Calculations on BaCaAg2Te2F2 [P4mm] (at 3 GPa) with DD-RSH-CAM yield a calculated Eg^dir of 2.834 eV.

Calculations on MgPt5P [P4/mmm] with OFR2 yield a ΔHf of -0.59 eV atom⁻¹.

With WC, we obtain for Sc2RuNi [Fm-3m] a volume of 15.6 Å³/atom.

With HSE06, we obtain for BiVO₄ [#12] (fixed InVO₄ cell) a lowest optical phonon frequency at Γ (imaginary shown as negative) of -92.73 cm-1.

With r²SCAN, we obtain for B27-TiB a calculated VBM–CBM gap of 0.00 eV. Experimentally, it has a band gap of 0 eV (a metal, no gap).

With PBEsol, we obtain for Zn2HgSe2Te [Cm] (+2.25% shear strain between [100] and [010]) a strain energy per atom of 0.802 meV/atom and a shearing stress of 0.465 GPa.

With PBEsol, we obtain for Si₅C [#156] (remark: without LO-TO splitting) a top zone-centre optical mode of 720 cm-1.

With PBEsol, we obtain for Na2HgSnS3Te [Cm] (on the lattice of Ag2HgSnS3Te) a calculated Eg^dir of 0.801 eV.

Calculations on BaMgPd₂Zn₂ [#164] (+1% (112̄0) biaxial strain) with PET-OMat-S (machine-learned potential) yield a lowest optical phonon frequency at Γ (imaginary shown as negative) of 57.10 cm-1.

Calculations on W3Al4 [I4/mmm] with PBEsol yield a C33 of 274.7 GPa, a C44 of 137.7 GPa and a Poisson's ratio (Voigt–Reuss–Hill average) of 0.300.

Calculations on Zr3VCN [Imm2] (on the lattice of Ti3VCN) with HSE06 yield a calculated VBM–CBM gap of 0.00 eV.

With AM05, we obtain for CrSnS₂ [#166] (remark: not the ground state) a net spin moment of 0.71 μ_B/atom.

Calculations on Mg₂STe [#122] with PBEsol yield a ΔE relative to R3m of -39.08 meV/atom.

Calculations on CaMg₂Sb₂ [#164] with LDA yield a ΔHf of -0.77 eV atom⁻¹.

Calculations on YSi [#11] with r²SCAN+rVV10 yield a DOS within ~0.4 eV of EF of 0.488 states/eV per atom.

Calculations on Sr2Bi2O2S3 [C2/m] with MACE-MPA-0 (machine-learned potential) yield a bulk modulus K of 36 GPa.

With r²SCAN+D3(BJ), we obtain for LaSF [#187] a calculated Eg^dir of 2.023 eV. Experimentally, LaSF (tetragonal, PbFCl type, P4/nmm) has an optical gap of 3.0 eV (diffuse reflectance).

With AM05, we obtain for Au2CrO2 [P-3m1] (+0.5% biaxial strain in the (0001) plane) (remark: doubtful: the k-mesh, or the interpolation on it, may be too coarse) a net spin moment of 0.54 μ_B/atom.

With PET-OMat-S (machine-learned potential), we obtain for Zr₂NbVN₄ [#25] a bulk modulus K of 246 GPa.

Calculations on Sc₂Se₃ [#71] (uniaxial [010] strain of -0.5%) with r²SCAN (remark: without LO-TO splitting) yield a top zone-centre optical mode of 279 cm-1.

Calculations on Rb₆OTe₂ [#164] with PBEsol+D4 yield a C33 of 28.33 GPa, a C44 of 9.25 GPa, a Poisson's ratio (Voigt–Reuss–Hill average) of 0.249, a longitudinal sound velocity vl (polycrystalline) of 2.718 km/s, a polycrystalline shear wave velocity of 1.571 km/s and a Debye temperature (elastic) of 158.4 K.

With r²SCAN+D3(BJ), we obtain for Sc₃In₃AlGaN₈ [#10] a one-third of the trace of the high-frequency dielectric tensor of 7.989 and a n∞ (orientational average) of 2.826.

Calculations on Pd₂AlGa [#123] with PBEsol yield a lowest optical phonon frequency at Γ (imaginary shown as negative) of 86.43 cm-1.

Calculations on RuAl [P4/mmm] with HSE06 yield a calculated VBM–CBM gap of 0.00 eV. In experiments on RuAl (Pm-3m), the band gap is 0 eV (metallic, no gap).